| Crystal | Symmetry | System | Theory | Remark | Result | experiment |
|---|---|---|---|---|---|---|
| CdSiO3 | R32, rhombohedral | - | r²SCAN | - | mean atomic volume 10 A^3/atom | CdSiO3 (P21/c): volume = 12.62 Å³/atom (293 K, diffraction) |
| Eu2Pt9Ga | Cmmm, orthorhombic | - | PBE+U | - | mean atomic volume 19 A^3/atom | - |
| CuS | P6_3mc, hexagonal | - | rev-vdW-DF2 | - | mean atomic volume 17 A^3/atom | CuS (P63/mmc): volume = 16.96 Å³/atom (295 K, diffraction) |
| ScMn2AlC | P4/mmm, tetragonal | ferromagnetic | LDA | - | mean density of states in a window of roughly ±0.4 eV centred on E_F 0.804 states/eV per atom; spin polarization ratio near the Fermi energy -8.65 %; largest local spin magnetic moment μ_spin 1.165 μB | - |
| CoNiGeSi | Pmm2, orthorhombic | (100) biaxial strain, ε = -2% | GGA-PBEsol | doubtful: the average over energy may be far from the value at the Fermi level itself, and can even change the other way | mean density of states in a window of roughly ±0.2 eV centred on E_F 0.554 states/eV per atom | - |
| CdMnSe2 | P3m1 | - | HSE03 | not the ground state | largest local spin magnetic moment μ_spin 4.504 μB | - |
| GaAl5P3As3 | P3m1 | - | r²SCAN | - | hole effective mass (harmonic mean over directions) 0.313 m0 | - |
| Y2PF3 | Cmmm, orthorhombic | pressurized to 6 GPa | GGA-PBEsol | without LO-TO splitting | maximum zone-center phonon frequency (no LO-TO splitting) 574 1/cm | - |
| CoSe | P6_3mc, hexagonal | pressurized to 3 GPa | r²SCAN+rVV10 | doubtful: it includes the strain energy of another functional's geometry | enthalpy relative to the P63/mmc phase 202.7 meV per atom | - |
| In2Ga2AlAs5 | R3m, rhombohedral | [1-100] axis strained uniaxially by +1% | GGA-PBE | - | avg. transverse strain ε_T -0.240 % | - |
| rutile WO2 | P42/mnm | - | LDA | - | enthalpy of formation -2.3 eV atom⁻¹ | WO2 (P21/c): formation enthalpy = -570 kJ/mol (298 K) |
| TiMoRu2 | P4/mmm | on the lattice of TiTaRu2 | GGA-PBEsol | - | average nearest-neighbour interatomic distance 2.652 Å; average Mo-site bond length (14 nearest neighbors) 2.888 Å | - |
| InGa5P6 | Cm | - | GGA-PBEsol | - | enthalpy of formation -0.4 eV atom⁻¹ | - |
| InAlPSb | Pmm2 | +0.75% biaxial strain in the (010) plane | r²SCAN | - | unit-cell edge length a 4.244 Å; lattice parameter b 4.265 Å; unit-cell edge length c 6.085 Å; ρ_calc 4.440 g/cc; average nearest-neighbour interatomic distance 2.540 Å; shortest center-to-vertex distance in the In coordination polyhedron 2.598 Å | - |
| W2AlN3 | Immm, orthorhombic | pressurized to 16 GPa | SCAN | - | mean density of states in a window of roughly ±0.2 eV centred on E_F 0.235 states/eV per atom | - |
| SnGeSeTe | - | two-dimensional structure, uniaxially strained by +1.6% along a shortest lattice vector | rev-vdW-DF2 | - | in-plane lateral strain -1.355 % | - |
| SiGe | Imm2, orthorhombic | (001) biaxial strain, ε = -1.5% | r²SCAN | - | mean atomic volume 22 A^3/atom | - |
| Sr2NbAuO6 | Fm-3m, cubic | - | MACE-MPA-0 (machine-learned potential) | without LO-TO splitting | maximum zone-center phonon frequency (no LO-TO splitting) 744 1/cm | - |
| Ge9Si | R3m, rhombohedral | (0001) biaxial strain, ε = -1.5% | GFN1-xTB (tight binding) | - | E_strained − E_unstrained 4.919 meV per atom; average in-plane normal stress (+ tensile, − compressive) -2.233 GPa | - |
| Pb8S2Se5Te | Pm, monoclinic | - | r²SCAN | - | computed bandgap 0.5 eV | - |
| CoCu2 | Fm-3m | - | SCAN | - | mean density of states in a window of roughly ±0.2 eV centred on E_F 0.366 states/eV per atom; average band velocity magnitude at E_F 7.779 10⁵ m/s; spin polarization ratio near the Fermi energy -17.67 %; largest local spin magnetic moment μ_spin 1.947 μB | - |
| MoSeTe | R3m | - | r²SCAN+rVV10 | - | elastic stiffness constant C33 43.34 GPa; elastic stiffness constant C44 14.60 GPa; polycrystalline Poisson's ratio ν (Hill average) 0.231 | - |
| Ba2ZnTeO6 | Fm-3m, cubic | - | GGA-PBEsol | - | computed smallest valence-to-conduction band gap at the same k-point 0.511 eV | - |
| Co4InGa | P-6m2, hexagonal | - | LDA | - | enthalpy of formation 0.1 eV atom⁻¹ | - |